B20 CoSi, at p = 6 GPa
functional: MACE-MPA-0 (machine-learned potential)
cell volume per atom: 11 Å3/atom

tetragonal WGeSi [I4mm], (001) plane strained biaxially by +1.5%
functional: PBE
cell volume per atom: 15 Å3/atom

FeSb [P63/mmc]
functional: MACE-MPA-0 (machine-learned potential)
cell volume per atom: 18 Å3/atom

orthorhombic TiW2NbO8 [Pmmm], +1% strain applied along the [010] axis
functional: PBEsol
cell volume per atom: 11 Å3/atom

trigonal SnGeSi2O8 [P3], at p = 6 GPa
functional: PBEsol
cell volume per atom: 16 Å3/atom

tetragonal Cu2ZnSnS4 [I-4], +3% strain applied along the [100] axis
functional: PET-OMAD-S+D3(BJ) (machine-learned potential)
cell volume per atom: 19 Å3/atom
measured: unstrained Cu2ZnSnS4 (I-4): volume 20.02 Å³/atom (293 K, diffraction)

tetragonal Ce2Sb [I4/mmm]
functional: MACE-MPA-0 (machine-learned potential)
cell volume per atom: 29 Å3/atom
measured: volume 30.65 Å³/atom (293 K, diffraction)

CaBGeC [P4/nmm]
functional: PBEsol
cell volume per atom: 15 Å3/atom

rhombohedral Al2NP [R3m]
functional: PET-OMat-S (machine-learned potential)
cell volume per atom: 15 Å3/atom

cubic WO3 [Pm-3m]
functional: PET-OMAD-S (machine-learned potential)
cell volume per atom: 14 Å3/atom
measured: WO3 (P21/c): volume 13.22 Å³/atom (diffraction)

LuNi4Sn [F-43m], -1% biaxial strain in the (001) plane
functional: PBEsol
cell volume per atom: 14 Å3/atom
measured: unstrained LuNi4Sn (F-43m): volume 14.18 Å³/atom (diffraction)

galena (PbS), +1.2% strain applied along the [111] axis
functional: PBEsol
cell volume per atom: 26 Å3/atom
measured: unstrained PbS (Fm-3m): volume 25.91 Å³/atom (150 K, diffraction)